At the PW91 level, the neutral Pt(i) defect in Pt4Ge3Si3 (space group #187) (30-site supercell) shows a density of electronic states g(E) within roughly 0.4 eV on either side of the Fermi level of 0.334 states/eV per atom.

According to revPBE, the neutral Vac(Ge) defect (site 2 of 2) in GeSi5 (space group #156) (48-site supercell) (remark: doubtful) has a total spin moment ms of the cell of 0.206 μ_B and a maximum site-projected spin moment of 0.027 μ_B.

According to PBE+D3(BJ), a two-dimensional crystal of GeP (germanium phosphide) (space group #12) (2 monolayers) has an energy of cleavage of 0.56 J m-2.

At the PET-MAD-S 1.6 (machine-learned potential) level, the (110) facet of rocksalt hafnium mononitride (8.0 Å slab) shows a specific surface energy of 2.85 J m-2.

According to MACE-MPA-0 (machine-learned potential), dhcp copper has an average volume per atom of 12.0 Å³/atom. As measured, Cu (Fm-3m) has a volume of 11.81 Å³/atom (diffraction).

According to PBEsol, the (11-20) facet of Ga2AlSb3 (space group #156) (6.6 Å slab) has an E_vac − E_VBM of 4.64 eV.

According to PET-OMat-S (machine-learned potential), the neutral Vac(Ta) defect in TaMoS2Se2 (space group #156) (24-atom cell, chemical potentials of the pure elements) (remark: doubtful: it includes the strain energy of another functional's geometry) has a defect formation energy of 4.39 eV.

At the PBE level, the (100) facet of HfZrGe2 (space group #59) (7.9 Å slab) shows a WF of 3.84 eV.

According to HSE06+D3(BJ), a two-dimensional crystal of Bi2Se3 (bismuth(III) selenide) has an electron affinity of 4.89 eV.

At the PET-OMat-S+D3(BJ) (machine-learned potential) level, Ca3NSb (space group #221) shows an average volume per atom of 22.2 Å³/atom. As measured, it has a volume of 22.87 Å³/atom (diffraction).

At the PBE level, AgNiAl (space group I4mm) shows a lattice parameter along the a axis of 3.002 Å and a c lattice constant of 9.443 Å.

At the PBEsol level, HfTi2N3 (space group #10) shows a density of electronic states g(E) within roughly 0.4 eV on either side of the Fermi level of 0.394 states/eV per atom.

At the CHGNet 0.3.0 (machine-learned potential) level, zinc-blende InAs (space group F-43m) shows an average volume per atom of 29.6 Å³/atom. In the lab, it shows a volume of 27.79 Å³/atom (diffraction).

According to PBE, the (100) facet of YSc5N6 (space group #12) (4.9 Å slab) has a specific surface energy of 3.05 J m-2.

At the PBE level, KNaTaNbO6 (space group Pmm2) shows a heat of formation of -2.60 eV per atom.

At the r²SCAN+D4 level, a two-dimensional crystal of In3TeSeS (remark: doubtful) shows an electron affinity of 4.30 eV.

According to PBEsol, the neutral Vac(Pb) defect in galena (lead(II) sulfide) (space group #225) (32-atom cell, Pb-rich growth conditions) (remark: doubtful) has a defect formation energy of 2.38 eV.

According to rigid-ion Morse (force field), the (0001) facet of ilmenite-type magnesium metastannate (18.8 Å slab) has a specific surface energy of 0.98 J m-2.

At the MACE-MPA-0 (machine-learned potential) level, the S(Se) defect in Cd2SeTe (space group #156) (on 1 of 9 sublattice sites) shows a substitution energy E_sub of 0.11 eV.

At the optB88-vdW level, the (010) facet of InGaAlP3 (space group #44) (6.0 Å slab) (remark: doubtful: it includes the strain energy of another functional's geometry) shows a specific surface energy of 0.95 J m-2.

According to rev-vdW-DF2, a two-dimensional crystal of In3Se2S (space group #8) (2 monolayers) has an E_vac − E_VBM of 5.83 eV.

At the PBE level, the (001) facet of La2SO6 (space group #15) (16.1 Å slab) shows an E_vac − E_VBM of 4.92 eV.

At the MACE-MPA-0 (machine-learned potential) level, Pb substituting for Bi in half-Heusler YNiBi (space group F-43m) (1 in 8) shows a substitution energy E_sub of 0.64 eV.

At the PBE level, the neutral Ti(Hf) defect (4-fold site) in Hf2ZrTiO8 (space group #82) (24-site supercell) shows an avg. 1NN radial relaxation around the defect (+ outward, − inward) of -0.162 Å and a maximum change in position of a host atom of 0.250 Å.

At the PBEsol+D3 level, the (311) facet of SrB6 (strontium hexaboride) (space group #221) (5.0 Å slab) shows an electron affinity of 3.38 eV.

At the PBE level, TiC2O6 (space group #21) shows an electron effective mass of 1.95 m0.

According to r²SCAN, the Pb(In) defect in InAlPSb (space group #156) (on 1 of 9 sublattice sites) has a lattice parameter along the a axis of 4.215 Å, a c lattice constant of 7.137 Å, an avg. dopant–NN distance (4 neighbors) of 2.824 Å and a lattice volume change on a per-atom basis of 0.718 %.

According to PBEsol+D3, Se8S (space group #1) has a direction-averaged hole mass mh (harmonic mean) of 0.241 m0.

At the PBE level, the (11-20) facet of MnVBi2 (space group #164) (4.2 Å slab) shows a calculated E_gap of 0.00 eV.

According to PBEsol, the (110) facet of HfTiGe2Si2 (space group #22) (8.7 Å slab) (remark: doubtful: it includes the strain energy of another functional's geometry) has a specific surface energy of 2.05 J m-2.

According to r²SCAN, the Ag(Ni) defect (site 4 of 6) in Ni8GeSi7 (space group #8) (with 6.25% silver) has a lattice parameter along the a axis of 11.28 Å, a b-axis length of 6.758 Å, a c lattice constant of 5.191 Å, an avg. dopant–NN distance (10 neighbors) of 2.590 Å and a lattice volume change on a per-atom basis of 2.464 %.

According to PBE+D3(BJ), a two-dimensional crystal of NbSTe (space group #160) (1-layer) has an energy of cleavage of 0.61 J m-2.